r²SCAN run on Ba3HfTi2O9 (space group Pmm2), -1.6% uniaxial strain along [010] finished: atomic volume = 13.4 Å^3/atom
PBE+U run on Mg2Cr2MnO8 (space group Pmn21) finished: atomic volume = 10.7 Å^3/atom
rev-vdW-DF2 run on ReSTe (space group P-3m1) finished: atomic volume = 20.8 Å^3/atom; vs experiment: ReSTe (F-43m): volume = 21.19 Å³/atom (diffraction)
GGA-PBEsol run on fluorite-type PtIn2 finished: atomic volume = 21.8 Å^3/atom; vs experiment: volume = 21.48 Å³/atom (diffraction)
PW91 run on GaN finished: atomic volume = 11.9 Å^3/atom; vs experiment: volume = 11.52 Å³/atom (diffraction)
GFN1-xTB (tight binding) run on Si3CGe2 (space group P3m1) finished: atomic volume = 18.9 Å^3/atom
SevenNet-0 (machine-learned potential) run on Pd3Bi2S2 (space group R-3m) finished: atomic volume = 21.5 Å^3/atom
PBE+D3(BJ) run on Ti3ReS8 (space group P-6m2), at 0.5 GPa finished: atomic volume = 17.8 Å^3/atom
DFT-LDA run on Sc2In2YN5 (space group Imm2) finished: atomic volume = 12.1 Å^3/atom
vdW-DF-C09 run on ordered GaP0.625As0.25Sb0.125 (space group R3m) finished: atomic volume = 22.3 Å^3/atom
PET-OMat-S (machine-learned potential) run on WP (space group P63/mmc) finished: atomic volume = 18.0 Å^3/atom; vs experiment: WP (Pnma): volume = 14.39 Å³/atom (diffraction)
r²SCAN run on B2 NiMn finished: atomic volume = 12.6 Å^3/atom; vs experiment: volume = 13.23 Å³/atom (diffraction)
GGA-PBE run on AuCu2Pt (space group F-43m) finished: atomic volume = 14.7 Å^3/atom
r²SCAN run on NbRe3 (space group Cmmm) finished: atomic volume = 15.5 Å^3/atom
r²SCAN run on ordered Zr0.75Hf0.25O2 (space group Pmm2), +2% uniaxial strain along [001] finished: atomic volume = 11.4 Å^3/atom
GGA-PBE run on ordered Mo0.5W0.5N (space group P-3m1), -1.2% uniaxial strain along [0001] finished: atomic volume = 10.1 Å^3/atom